compound  space group  case  functional  remark  result  observed
ordered InP₀.₂₅As₀.₇₅  P4̄3m  +1.6% [111] uniaxial strain, lateral dimensions fixed  PBEsol  -  theoretical band gap 0.00 eV  -
PbGeO₂  Cm  pressure: 8 GPa  LDA  -  mean electron mass 0.37 m_e  -
KTlIn₂C₂  P6̄m2  -  PBEsol  -  energy of formation 0.85 eV/atom  -
TaMo₅N₆  C2/m  -  PBEsol  -  density of states within about 0.4 eV of the Fermi level 0.412 states/eV per atom  -
SrSnO₃  Imma  -  LDA  doubtful: it includes the strain energy of another functional's geometry  energy of formation -2.57 eV/atom  -
ordered SnS₀.₅Te₀.₅  Pm  -  r2SCAN  -  theoretical smallest direct gap 0.749 eV  -
PbSi5C6  P3m1  -  HSE06@PBE  -  theoretical band gap 0.89 eV  -
C15 NbCr₂  -  +1% (111) biaxial strain  PBEsol  -  volume 13.7 Å³/atom  unstrained NbCr2 (Fd-3m): volume 14.13 Å³/atom (diffraction)